First-principles data

Sr2SnI6 (C2/m), sheet, 1 layer by optB86b-vdW -> ionization energy 6.28 eV
KCd2Zn2As3 (11-20) (R-3m), slab thickness = 4.2 Å by HSE12 -> ionization energy 4.52 eV
ordered Hf0.5Ti0.5SSe (Pm), atomically thin sheet, 1 ML by r2SCAN meta-GGA -> ionization energy 5.82 eV
tin(II) chloride (C2/m), atomically thin sheet, 1 ML by optB86b-vdW (remark: doubtful: the cells may differ in a second way, such as a distortion that only some of them made, so their differences needn't come from the stated change) -> ionization energy 6.47 eV; vs expt.: SnCl2 (Pnma): ionisation energy = 6.6 eV (film, UPS)